Simulation summary

Task: estimate the SCAN result for YB₄ [P4/mbm, No. 127].
Answer: volume 10 Å³ per atom
Experimentally, it has a volume of 10.16 Å³/atom (diffraction).

Task: estimate the optB88-vdW result for LiIn [Fd-3m, No. 227].
Answer: volume 20 Å³ per atom
Measurements on it find a volume of 19.53 Å³/atom (diffraction).